Within HSEsol, Nb2S (P4/nmm, no. 129) (uniaxially strained by +3% along [110]) is found to have a calculated bandgap of 0.00 eV.
HfTi2Te6 (P-31m, no. 162) was studied in HISS, where its calculated bandgap equals 0.00 eV.
InBiV2O8 (I-4m2, no. 119) was studied in mBEEF, where its calculated bandgap equals 2.50 eV.
Within PBEsol, LuMnNO (P4/mmm) (remark: not the ground state) is found to have a calculated bandgap of 0.00 eV.
Within r2SCAN, BaPdO3 (P6322, no. 182) (in the CaPdO3 lattice) is found to have a calculated bandgap of 1.94 eV.
InPS3Se (P1, no. 1) (uniaxially strained by -3% along [001]) was studied in PBEsol+D3, where its calculated bandgap equals 2.03 eV.
Within DD-r²SCANH, SbSBr (antimony sulfobromide) (C2/m, no. 12) (P = 4 GPa) is found to have a calculated bandgap of 2.09 eV. When SbSBr (SbSI type, Pnma) at ambient pressure is measured, the band gap is 2.22 eV.
Within rMS-RPBEl, MgHf2Sn (P4/mmm, no. 123) is found to have a calculated bandgap of 0.00 eV.
NaAsS2 (C2/c) was studied in HSE06, where its calculated bandgap equals 1.83 eV. As measured, NaAsS2 (P21/c) has a band gap of 2.23 eV.
stannite Cu2HgSiTe4 (uniaxially strained by +1.6% along [100], zero transverse strain) was studied in HSE06, where its calculated bandgap equals 0.75 eV.
Within HSE06, Ga5P2Sb3 (I-4m2, no. 119) is found to have a calculated bandgap of 0.84 eV. Experiment gives GaP0.40Sb0.60 (alloy, zinc blende, F-43m) a band gap of 1.04 eV (film, 300 K, spectroscopic ellipsometry).
Within HSE12s, Si2S3O (C2, no. 5) (+1% isotropic strain within the (010) plane) is found to have a calculated bandgap of 4.57 eV.
Ti2TaS5Se (P3m1, no. 156) (P = 3 GPa) was studied in LDA, where its calculated bandgap equals 0.00 eV.
Within HSE06, RbSc2Cl7 (Cmmm, no. 65) (-3% isotropic strain within the (001) plane) is found to have a calculated bandgap of 3.83 eV.
Within PBEsol+DMFT, SrRuCoAs2 (I-4m2, no. 119) is found to have a calculated bandgap of 0.00 eV.
orthorhombic iron disulfide (+1.5% isotropic strain within the (001) plane) was studied in HSE06, where its calculated bandgap equals 2.24 eV.